When aluminum monotelluride (AlTe) in R$\bar{3}$m is calculated with r2SCANh, the theoretical VBM–CBM gap is 1.70 eV.
When tetragonal zircon BVO in I4$_{1}$/amd is calculated with LDA, the theoretical VBM–CBM gap is 2.51 eV.
We ran HSE06+D3(BJ) on alpha-BeCl2 in Ibam and found that its theoretical VBM–CBM gap is 7.88 eV.
When Ca$_{3}$SbBr$_{3}$ in Pm$\bar{3}$m is calculated with r2SCAN, the theoretical VBM–CBM gap is 2.00 eV.
When GeBiF$_{5}$ in C2/c (at the lattice parameters of SnBiF$_{5}$) is calculated with HSE06, the theoretical VBM–CBM gap is 4.02 eV.
When anti-NiAs-type niobium mononitride (uniaxially strained by +1.6% along [0001]) is calculated with HSE12, the theoretical VBM–CBM gap is 0.00 eV. When unstrained NbN (Fm-3m) is measured, the band gap is 0 eV (a metal, no gap).
We ran HSE06 on lithium hexahydridoplatinate(IV) (Li$_{2}$PtH$_{6}$) in Fm$\bar{3}$m ((001) in-plane biaxial strain of +1.2%) and found that its theoretical VBM–CBM gap is 3.91 eV.
We ran HSE06+D3(BJ) on indium monosulfide (InS) in R3m (at the lattice parameters of InSe) and found that its theoretical VBM–CBM gap is 1.29 eV. Experimentally, unstrained InS (orthorhombic, Pnnm) has a band gap of 2.07 eV (4.2 K).
We ran optB86b-vdW on NbMoRuNi in P$\bar{1}$ and found that its theoretical VBM–CBM gap is 0.00 eV.
When Ba2SrCaBi2Br2 in R3m is calculated with HSE06, the theoretical VBM–CBM gap is 2.32 eV.
We ran HSE06 on Pd$_{2}$Cl$_{5}$F$_{3}$ in Cm and found that its theoretical VBM–CBM gap is 1.34 eV.
We ran DSH on TiSiC$_{2}$ in P3m1 and found that its theoretical VBM–CBM gap is 1.92 eV.
We ran MVS on LuAl$_{2}$N$_{3}$ in Imm2 and found that its theoretical VBM–CBM gap is 2.83 eV.
When CdZnSeTe in P3m1 (-4.5% biaxial strain in the (0001) plane, other dimensions held) is calculated with HSE06, the theoretical VBM–CBM gap is 1.06 eV.
When enargite-type copper thiophosphate ((010) in-plane biaxial strain of -0.5%) is calculated with B3PW91, the theoretical VBM–CBM gap is 2.65 eV.
We ran LDA on Ga$_{2}$Al$_{2}$N$_{3}$As in Pm and found that its theoretical VBM–CBM gap is 0.00 eV.
When Sr$_{2}$Au$_{3}$Pb in R$\bar{3}$m (at the lattice parameters of Sr$_{2}$Au$_{3}$Ge) is calculated with LDA, the theoretical VBM–CBM gap is 0.00 eV.
When CaMgNb$_{2}$B$_{8}$ in Immm is calculated with PBEsol+DMFT, the theoretical VBM–CBM gap is 0.00 eV.
When Hf$_{2}$Mn in I4/mmm is calculated with HSE06, the theoretical VBM–CBM gap is 0.00 eV.
When Sn$_{3}$MgO$_{4}$ in Amm2 (+3% [010]/[100] shear strain) is calculated with rVV10, the theoretical VBM–CBM gap is 0.99 eV.
When TiTe2S in P21/m is calculated with HISS, the theoretical VBM–CBM gap is 0.00 eV.
When SrPdF$_{6}$ in Fm$\bar{3}$m ((001) in-plane biaxial strain of +1%) is calculated with HSEsol, the theoretical VBM–CBM gap is 4.63 eV.
We ran HSE06 on CuZr2N in R3m and found that its theoretical VBM–CBM gap is 0.00 eV.
When double perovskite Ba$_{2}$ScNbO$_{6}$ is calculated with DD-RSH-CAM, the theoretical VBM–CBM gap is 5.37 eV.
We ran MS0 on TiTa2Mo in F-43m (on the lattice of TiV2Mo) and found that its theoretical VBM–CBM gap is 0.00 eV.
When AlIn$_{3}$P$_{4}$ in P$\bar{4}$3m (uniaxially strained by -1% along [111]) is calculated with HSE06, the theoretical VBM–CBM gap is 2.04 eV. As measured, AlIn3P4 (alloy, P63mc) has a band gap of 2.05 eV (nanostructure, 300 K, cathodoluminescence).
We ran HSE06 on Ta$_{2}$Ru$_{2}$CN$_{3}$ in Pmm2 and found that its theoretical VBM–CBM gap is 0.00 eV.
We ran HSE06 on La$_{2}$CuAuZn$_{4}$Ge$_{2}$ in Amm2 and found that its theoretical VBM–CBM gap is 0.00 eV.
When TiIrMgAl in F$\bar{4}$3m (at the lattice parameters of TiIrZnAl) is calculated with HSE06, the theoretical VBM–CBM gap is 1.67 eV.
We ran GW (G₀W₀@r2SCAN) on BaScSiF in P4/nmm and found that its theoretical VBM–CBM gap is 1.69 eV.
When NaLi2Bi in R3m is calculated with B3PW91, the theoretical VBM–CBM gap is 0.90 eV.
We ran HSE06 on BaSiCl$_{4}$F$_{2}$ in I4/mmm and found that its theoretical VBM–CBM gap is 5.49 eV.